First-principles data

formula  symmetry  case  method  bulk modulus [GPa]  lab value
zinc blende cadmium(II) selenide  -  -  r2SCANh  53  CdSe (wurtzite, P63mc): bulk modulus = 53 GPa
rock salt sodium bromide  Fm-3m  -  PBEsol  22  bulk modulus = 19.9 GPa (NaCl structure, 298 K, adiabatic)
scheelite-type barium molybdate(VI)  I41/a  -  PBE+U, under hydrostatic pressure  55  bulk modulus = 56 GPa (scheelite, high-pressure synchrotron powder X-ray diffraction)
HgTe  F-43m  -  PBE0  41  bulk modulus = 43 GPa (zincblende)
MgCu2-type Al2Gd  -  -  r2SCAN+rVV10  83  bulk modulus = 78 GPa
Nb2AlC MAX phase  P63/mmc  -  HSE06+D3  207  bulk modulus = 165 GPa (sound velocities)
zinc-blende AlP  F-43m  -  LDA  90  bulk modulus = 95 GPa
α-Ti  P63/mmc  -  r²SCAN  118  bulk modulus = 108.4 GPa (α (hcp), 293 K)
tetragonal titanium dodecaberyllide  -  at the r2SCAN geometry  RPA  127  bulk modulus = 134 GPa (298 K, adiabatic)
CaTi2O4-type magnesium chromite  -  -  PBE0  206  bulk modulus = 185.4 GPa (with its pressure derivative fixed at 4, by x-ray diffraction under pressure)
BaV6O11  P63/mmc  -  BLYP  171  -
Mn3O4  I41/amd  -  PET-OMat, Reuss's bound at 300 K, on a structure that the potential relaxed and DFT didn't  116  bulk modulus = 137 GPa (hausmannite, powder, isothermal, K' assumed 4, diamond anvil cell XRD)
hexagonal titanium diboride  -  -  SCAN  264  bulk modulus = 260 GPa (powder, high-pressure X-ray diffraction)
rock salt caesium hydride  Fm-3m  -  vdW-DF2  10  bulk modulus = 8 GPa (NaCl structure)
pyrochlore yttrium dititanate  -  -  PBEsol  200  bulk modulus = 170.7 GPa (single crystal, resonant ultrasound spectroscopy)
lutetium manganite  P63cm  -  RPBE  145  -